We ran MACE-MPA-0 (machine-learned potential) on InAlAs2 in P3m1, #156 and found that its volume is 26.4 Å³/atom.

When zinc-blende GaN (under uniaxial strain of +1.6% in the [110] direction) is calculated with DFT (r2SCAN), the volume is 11.5 Å³/atom. Measurements on unstrained GaN (P63mc) find a volume of 11.52 Å³/atom (diffraction).

When W6PtRh in P4/mmm, #123 is calculated with DFT (r2SCAN), the formation energy per atom is 0.10 eV per atom.

We ran SevenNet-l3i5 (machine-learned potential) on TaPd3Rh5 in Imm2, #44 and found that its GH is 57.49 GPa, its Young's modulus (Voigt–Reuss–Hill average) is 158.9 GPa, its Poisson's ratio νH in the Hill approximation is 0.382, its polycrystalline longitudinal sound velocity is 4.926 km s⁻¹, its isotropic aggregate VS is 2.150 km s⁻¹ and its Debye temperature derived from elastic moduli is 292.8 K.